Calculated properties

Formula & Symmetry & Case & Theory & Remark & Result & lab value \\
\hline
BaBeSbH & P3m1 & - & AM05 & - & conduction-band effective mass 0.96 mₑ & - \\
In$_{2}$IBr & P-1 & - & r2SCAN+D3(BJ) & doubtful: it relaxed to a cell whose proportions differ from the given one's by over 8% & volume 39.6 Å3/atom & - \\
GaAlP$_{2}$ & P-4m2 & shear strain of +6.75% between the [100] and [001] directions & DFT-r2SCAN & - & E$_{strain}$ 20.24 meV per atom; shear stress 4.705 GPa & - \\
Sc$_{3}$S$_{2}$ & R-3m & - & M11-L & - & mean density of states in a window of roughly ±0.2 eV centred on E$_{F}$ 0.555 states/eV per atom & - \\
Na$_{3}$AuC$_{4}$N$_{4}$ & R3c & - & DFT-PBEsol & - & B$_{0}$ 21 GPa & - \\
La3Ga2 & I4/mmm & - & DFT-PBEsol & without LO-TO splitting & ω$_{max}$(Γ) 132 cm⁻¹ & - \\
Rb2LuScS4 & P-3m1 & - & DFT-HSE06 & - & computed direct gap E$_{g}$,dir 3.767 eV & - \\
Sr$_{2}$ZnNi$_{3}$Si$_{4}$N$_{2}$ & C222 & - & DFT-PBEsol & - & mean density of states in a window of roughly ±0.4 eV centred on E$_{F}$ 0.347 states/eV per atom; G$_{H}$ 55.05 GPa; Hill-averaged Young's modulus 143.8 GPa; max. Γ phonon freq. (computed cell) 958.8 cm⁻¹; formation energy referenced to the I4/mmm phases of SrNi$_{2}$Si$_{2}$N and SrZn$_{2}$Si$_{2}$N -3.920 meV per atom; Poisson's ratio (Voigt–Reuss–Hill average) 0.306 & - \\
ZrCd2 & Fddd & - & DFT-r2SCAN & - & volume 21.8 Å3/atom & - \\
hcp Sc & P6$_{3}$/mmc & - & DFT-HSE06 & - & volume 25.2 Å3/atom & volume = 24.81 Å³/atom (diffraction) \\
CuAu-ordered InGaP$_{2}$ & P-4m2 & (1+1) SL & DFT-r2SCAN & - & theoretical density 4.469 g/cm3; mean nearest-neighbor separation 2.426 angstrom; lattice constant a 4.003 angstrom; c 5.716 angstrom; average distance d$_{avg}$ from In to the 4 nearest atoms 2.532 angstrom; average distance d$_{avg}$ from Ga to the 4 nearest atoms 2.391 angstrom & - \\
ZrPt$_{2}$O$_{6}$ & P-31m & - & DFT-r2SCAN & - & theoretical density 9.213 g/cm3; mean nearest-neighbor separation 2.026 angstrom; lattice constant a 5.211 angstrom; c 4.426 angstrom; average distance from the Zr site to its 6 nearest neighbors 2.120 angstrom & - \\
TiZr$_{2}$ & I4/mmm & at the lattice parameters of HfZr$_{2}$ & DFT-HSE06 & - & computed band-gap energy 0.00 eV & - \\
Hf$_{2}$CoN & Cmcm & uniaxially strained by -2.4% along [010], zero transverse strain & DFT-r2SCAN & without LO-TO splitting & ω$_{max}$(Γ) 511 cm⁻¹ & - \\
SrRu2Ge2 & I4/mmm & - & r2SCAN+D3(BJ) & - & mean density of states in a window of roughly ±0.4 eV centred on E$_{F}$ 0.448 states/eV per atom & - \\
Ga$_{4}$PAs$_{2}$Bi & Amm2 & - & PET-OMAD-S (machine-learned potential) & - & ΔH$_{f}$ -0.17 eV atom⁻¹ & - \\